Computed values

| Compound | Space group | Case | observed | Functional | Remark | Result |
|---|---|---|---|---|---|---|
| CuC<sub>2</sub>N<sub>3</sub> | Cmcm | -1% biaxial strain in the (001) plane | - | B3LYP | - | computed E<sub>gap</sub> 4.15 eV |
| Sc<sub>4</sub>C<sub>2</sub>SbAs | P-6m2 | - | - | DFT (r2SCAN) | - | ΔH<sub>f</sub> -0.98 eV/atom |
| Pb<sub>2</sub>BaO<sub>3</sub> | C2/c | - | - | DFT (LDA) | doubtful: it includes the strain energy of another functional's geometry | ΔH<sub>f</sub> -1.82 eV/atom |
| CoCeGe<sub>3</sub> | Fmm2 | - | CoCeGe3 (BaNiSn3 type, I4mm): band gap = 0 eV (a metal, no gap) | hybrid DFT (HSE06) | - | computed E<sub>gap</sub> 0.00 eV |
| fluorite-type SnO<sub>2</sub> | - | - | - | DFT (PBEsol) | - | ΔE relative to Cc -208.0 meV per atom |
| K2MnF2Cl4 | I4/mmm | - | - | GW (G₀W₀@HSE06) | - | computed E<sub>gap</sub> 4.05 eV |
| LaPt2Au | P4/mmm | - | - | DFT (PBEsol) | without LO-TO splitting | highest phonon wavenumber at q = 0 (without LO–TO splitting) 164 cm⁻¹ |
| InLu<sub>7</sub>O<sub>12</sub> | Pm | - | - | AK13 | - | electron effective mass m* 0.93 m0 |
| Zn<sub>2</sub>CdBe<sub>2</sub>S<sub>5</sub> | R3m | +3% biaxial strain in the (11-20) plane, other dimensions held | - | MACE-MPA-0 (machine-learned potential) | - | lowest Γ-point phonon frequency excluding acoustic modes (imaginary reported as negative) 43.27 cm⁻¹ |
| BiNbO4 | P2/c | - | BiNbO4 (P-1): volume = 13.55 Å³/atom (diffraction) | SevenNet-0+D3(BJ) (machine-learned potential) | - | volume 13.4 A^3/atom |
| AlGaAg<sub>2</sub>S<sub>4</sub> | I-4 | - | - | DFT (r2SCAN) | - | ΔH<sub>f</sub> -0.78 eV/atom |
| CuTi | Pmma | - | CuTi (amorphous): Young's modulus = 98.6 GPa | DFT (PBEsol) | - | density of states within about 0.2 eV of the Fermi energy 1.066 states/eV per atom; average Fermi velocity 2.836 10⁵ m/s; spin polarisation in the vicinity of the Fermi level 1.41 %; G<sub>Hill</sub> 48.28 GPa; VRH-averaged elastic modulus E 130.1 GPa; largest single-site spin moment (m<sub>max</sub>) 0.184 μ_B |